InLaMgZn (space group #216) by PBEsol → shear modulus (Hill average) 21.84 GPa, Young's modulus (Hill average) 57.82 GPa, elastic constant C11 81.82 GPa, elastic constant C12 40.98 GPa, elastic constant C44 22.85 GPa, Poisson's ratio (Hill average) 0.324
hcp Co (space group P63/mmc), -2% uniaxial strain along [1-100] by PBEsol+DMFT → computed band gap 0.00 eV; vs lab value: unstrained Co (P63/mmc): band gap = 0 eV (a metal, no gap)